formula, space group, system, method, result, observed
cubic cobalt copper silicide (Co3Cu2Si), "P4_332, no. 212", -, PBE, unit cell dimension a 6.578 Å, -
SnGeSe4, P-3m1, -, rev-vdW-DF2, unit cell dimension a 3.758 Å; unit-cell parameter c 11.99 Å; theoretical density 5.745 g cm⁻³; ⟨dNN⟩ 2.674 Å, -
CsCl-type ScRu, -, -, PBEsol, unit cell dimension a 3.169 Å; theoretical density 7.620 g cm⁻³; ⟨dNN⟩ 2.744 Å; distance from scandium to the closest atom in its first coordination shell 2.744 Å; distance from Sc to its farthest first-shell neighbor 2.744 Å, "a = 3.203 Å (diffraction), density 7.4 g/cm³ (B2)"
monoclinic magnesium manganese iron oxide (Mg3MnFeO5), "Cm, no. 8", -, PBE+U, "unit cell dimension a 9.632 Å; unit-cell parameter b 4.354 Å; unit-cell parameter c 6.777 Å; ∠(a, c) of the conventional cell 134.3 °", -
NaLiCl2, P4/mmm, -, PBE, unit cell dimension a 3.863 Å; unit-cell parameter c 5.457 Å; theoretical density 2.056 g cm⁻³; ⟨dNN⟩ 2.729 Å; distance from lithium to the closest atom in its first coordination shell 2.729 Å; distance from Li to its farthest first-shell neighbor 2.732 Å, -
orthorhombic ordered Zr0.5Ti0.5Pb, "Pmma, no. 51", +3% uniaxial strain along [100], LDA, unit cell dimension a 8.511 Å; unit-cell parameter b 4.041 Å; unit-cell parameter c 4.998 Å; theoretical density 10.69 g cm⁻³; ⟨dNN⟩ 2.936 Å; distance from titanium to the closest atom in its first coordination shell 2.936 Å, -
MgZnS2, Cm, +1.2% biaxial strain in the (001) plane, r²SCAN, unit cell dimension a 6.859 Å; unit-cell parameter b 11.88 Å; unit-cell parameter c 6.293 Å; theoretical density 2.989 g cm⁻³; ⟨dNN⟩ 2.374 Å; distance from zinc to the closest atom in its first coordination shell 2.342 Å, -
monoclinic niobium molybdenum selenide (NbMoSe4), "Cm, no. 8", +0.75% uniaxial strain along [100], r²SCAN+D3(BJ), unit cell dimension a 12.90 Å; unit-cell parameter b 3.387 Å; unit-cell parameter c 5.870 Å; theoretical density 6.618 g cm⁻³; ⟨dNN⟩ 2.546 Å; distance from niobium to the closest atom in its first coordination shell 2.569 Å, -
monoclinic NbPt3S6Se2, "P2/m, no. 10", at 4 GPa, PBE+D3(BJ), unit cell dimension a 4.926 Å; unit-cell parameter b 3.532 Å; unit-cell parameter c 12.03 Å; theoretical density 8.158 g cm⁻³; ⟨dNN⟩ 2.418 Å; distance from platinum to the closest atom in its first coordination shell 2.374 Å, -
rhombohedral strontium cadmium sulfide (SrCd4S5), "R-3m, no. 166", at 1.5 GPa, PBEsol, unit cell dimension a 3.897 Å; unit-cell parameter c 46.95 Å; theoretical density 5.629 g cm⁻³; ⟨dNN⟩ 2.720 Å; distance from sulfur to the closest atom in its first coordination shell 2.689 Å; distance from S to its farthest first-shell neighbor 2.885 Å, -
rhombohedral ruthenium nickel silicide (RuNiSi4), "R-3m, no. 166", -, PBE, unit cell dimension a 3.904 Å; unit-cell parameter c 19.58 Å; theoretical density 5.244 g cm⁻³; ⟨dNN⟩ 2.377 Å, -
zinc-blende CdTe, F-43m, -0.5% uniaxial strain along [111], PBEsol, unit cell dimension a 6.489 Å; theoretical density 5.835 g cm⁻³; ⟨dNN⟩ 2.808 Å; distance from tellurium to the closest atom in its first coordination shell 2.808 Å; distance from Te to its farthest first-shell neighbor 2.811 Å; average strain perpendicular to the loading direction 0.148 %, "unstrained CdTe (cubic, F-43m): density 5.86 g/cm³; unstrained CdTe (zincblende, F-43m): a = 6.481 Å (300 K)"
monoclinic vanadium chromium boride (V11CrB8), "P2/m, no. 10", -, PBE, "unit cell dimension a 5.708 Å; unit-cell parameter b 3.011 Å; unit-cell parameter c 11.42 Å; ∠(a, c) of the conventional cell 90.00 °", -
double perovskite Pr2MnNiO6, -, -, PBE+U, "unit cell dimension a 5.484 Å; unit-cell parameter b 5.573 Å; unit-cell parameter c 9.517 Å; ∠(a, c) of the conventional cell 125.1 °", "a = 5.445, b = 5.47 Å (X-ray diffraction, on the paper's own axes)"
simple cubic antimony, -, at 3 GPa, r²SCAN, unit cell dimension a 3.041 Å; theoretical density 7.192 g cm⁻³; ⟨dNN⟩ 3.041 Å; distance from antimony to the closest atom in its first coordination shell 3.041 Å; distance from Sb to its farthest first-shell neighbor 3.041 Å, Sb (Pm-3m) at ambient pressure: a = 3.16 Å (diffraction); Sb (R-3m) at ambient pressure: density 6.69 g/cm³ (300 K)
trigonal titanium tin selenide (TiSnSe4), "P3m1, no. 156", at 1.5 GPa, PBE+D3(BJ), unit cell dimension a 3.653 Å; unit-cell parameter c 11.65 Å; theoretical density 5.951 g cm⁻³; ⟨dNN⟩ 2.623 Å; avg. NN distance at the Se site (3 neighbors) 2.624 Å, -